DFT results

[hybrid DFT (HSE06)] Li2LaInO4 (No. 121) (remark: without LO-TO splitting): highest optical phonon frequency at Γ = 556 cm^-1
[DFT-LDA] zinc telluride (ZnTe) (No. 181), -2.4% biaxial strain in the (11-20) plane (remark: without LO-TO splitting): highest optical phonon frequency at Γ = 224 cm^-1; vs experimental value: unstrained ZnTe (F-43m): highest zone-centre phonon = 176.8 cm⁻¹ (inelastic neutron scattering at room temperature)
[DFT (r2SCAN)] KBaSeI (No. 123) (remark: without LO-TO splitting): highest optical phonon frequency at Γ = 152 cm^-1
[PET-OMAD-S (machine-learned potential)] ZrNb2AlC2 (P63/mmc) (remark: without LO-TO splitting): highest optical phonon frequency at Γ = 599 cm^-1
[BEEF-vdW] Mo3S3Se2Te (No. 156), -0.8% uniaxial strain along [1-100] (remark: doubtful: differences from other cells or methods may come from unequal k-meshes, smearings or other settings; without LO-TO splitting): highest optical phonon frequency at Γ = 437 cm^-1
[DFT (PBEsol)] Mo4C2SiGe (No. 187) (remark: without LO-TO splitting): highest optical phonon frequency at Γ = 612 cm^-1
[DFT (PBEsol)] Pb3GeS3Se (Pmmm) (remark: without LO-TO splitting): highest optical phonon frequency at Γ = 204 cm^-1
[HSE06+D3] TeSe2 (No. 5), +1.6% uniaxial strain along [010], other dimensions held (remark: without LO-TO splitting): highest optical phonon frequency at Γ = 236 cm^-1